At the r2SCAN level, SnIrO4 (space group Cmmm) shows a d(log moment)/d(log volume) of 0.44 and a modulus of hydrostatic compression of 230 GPa. At the r2SCAN+rVV10 level, C10H10Br2N2O3 (space group P-1) shows an electron m* at 14° relative to [01−1] of 1.9 m_e and an electron effective mass at 25° from the normal to the bc plane of 7.7 m_e. Measurements on CoNi3 (alloy, Fm-3m) find an ordered moment of 0.65 μB (for Ni, neutron diffuse scattering). Measurements on CoNi3 (Fm-3m) find an ordered moment of 1.9 μB (for Co, neutron diffraction). At the r2SCAN level, L12 CoNi3 shows a Co local moment of 2.08 μ_B and a Ni local moment of 0.79 μ_B. According to r2SCAN, Rh6Ga5Al (space group Immm) has an unscreened plasma frequency of 4.99 eV, an RMS Fermi velocity of 6.68 ×10⁵ m/s, a ρ·λ of 15.5 ×10⁻¹⁶ Ω m², a smallest intraband plasma frequency of 4.89 eV, a Drude plasma energy (maximum over directions) of 5.10 eV and a ρλ product along the best axis of 14.8 ×10⁻¹⁶ Ω m². According to r2SCAN shifted to the HSE06 gap, Ca4Mg4O(PO4)4F3 (space group C2) has a refractive index at 589 nm for light polarized at 9° to a of 1.61, a refractive index along the b axis at 589 nm of 1.63 and a RI at 589 nm (close to the ab-plane normal) of 1.64. At the r2SCAN+U level, Mn3TiO8 (space group P63mc) shows a Mn–O nearest-neighbor distance of 1.88 Å and a Ti–O nearest-neighbor distance of 1.90 Å. According to r2SCAN, Zr2PdN (space group Cmcm) has a mean atoms-in-molecules (AIM) charge on Zr of 1.61 e, a mean atoms-in-molecules (AIM) charge on Pd of -1.25 e and a mean atoms-in-molecules (AIM) charge on N of -1.97 e. According to r2SCAN, Pd5Zn2Al (space group Pbam) has an unscreened plasma frequency of 4.41 eV, an RMS Fermi velocity of 6.39 ×10⁵ m/s, a ρ·λ of 17.2 ×10⁻¹⁶ Ω m², a smallest intraband plasma frequency of 4.18 eV, a Drude plasma energy (maximum over directions) of 4.55 eV and a ρλ product along the best axis of 16.5 ×10⁻¹⁶ Ω m². According to r2SCAN+rVV10, KLiUTe3 (space group Cmcm) has a Li–Te nearest-neighbor distance of 2.72 Å, a U–Te nearest-neighbor distance of 3.07 Å and a K–Te nearest-neighbor distance of 3.52 Å. At the r2SCAN level, Cs2AuF4 (space group P4/mmm) shows a maximum local spin magnetic moment μ_spin within a sphere of 0.55 μ_B. At the r2SCAN level, Y2Ir12Si7 (space group P-3) shows an electronic density of states at the Fermi level N(EF) of 0.23 per eV per atom. At the GW (G0W0@r2SCAN) level, BaLa2Ti3O10 (space group Cmcm) shows a Z factor at the valence band edge of 0.75 and a quasiparticle residue at the bottom of the conduction band of 0.76. According to r2SCAN, NaAgF3 (space group P21/c) has a mh* (∥ b) of 4.5 m_e, a valence-band hole effective mass at an angle of 13° to the reciprocal axis c* of 4.7 m_e and a hole effective mass mh* at 13° from [100] of 5.5 m_e. According to r2SCAN, Mn6FePt (space group P4/mmm) has a second-order elastic constant C11 of 153 GPa, a second-order elastic constant C12 of 109 GPa, a second-order elastic constant C13 of 71.8 GPa, a second-order elastic constant C33 of 178 GPa, a second-order elastic constant C44 of 102 GPa and a second-order elastic constant C66 of 112 GPa. At the r2SCAN+rVV10 level, Al4SnSe7 (space group Pmn21) shows a calculated VBM–CBM gap of 2.58 eV. At the r2SCAN level, YZrGa3 (space group Cmcm) shows a λ at the reflectance dip of 420 nm and a dip reflectance of 41 %. At the r2SCAN level, AcRhSbO (space group P4/nmm) shows a Rh-projected spin moment magnitude from a calculation with spin-orbit coupling of 0.28 μ_B and a total spin moment (SOC included) of 0.33 μB per formula unit. According to r2SCAN, Sc6Te3Se2S (space group C2/m) has a reflectance at 450 nm of 26 %, a reflectance at 550 nm of 28 %, a reflectance at 633 nm of 41 % and a reflectance at 650 nm of 44 %. According to r2SCAN, Sc4AuC2S (space group P-6m2) has a bulk modulus of 121 GPa. At the r2SCAN level, HfCu5Al7 (space group Imm2) shows a second-order elastic constant C11 of 239 GPa, a second-order elastic constant C12 of 81.3 GPa, a second-order elastic constant C13 of 65.1 GPa, a second-order elastic constant C22 of 241 GPa, a second-order elastic constant C23 of 74.8 GPa and a second-order elastic constant C33 of 270 GPa. According to r2SCAN, Ca2Au7Zn12 (space group P-6) has a calculated VBM–CBM gap of 0.00 eV. At the r2SCAN level, HfCr2Pt9 (space group P4/mmm) shows a Cr quadrupolar coupling magnitude of 0.847 MHz and a highest nuclear quadrupole resonance frequency of chromium of 0.424 MHz. At the r2SCAN level, Ti6TaFe5 (space group Immm) shows a saturation magnetization of 0.27 T and a spin polarization at the Fermi level of -28 %. According to r2SCAN, Heusler YCu2In (space group Fm-3m) has a perceptual lightness L* of 78, a color coordinate a* of -7, a b* value of 7 and a CIELAB chroma of 10.